First-principles data

Formula; Functional; Spin moment of Ir [μB]; observed
α-lithium iridate; r²SCAN+D3; 0.00; ordered moment 0.4 μB (for Ir, 5.9 K, neutron powder diffraction)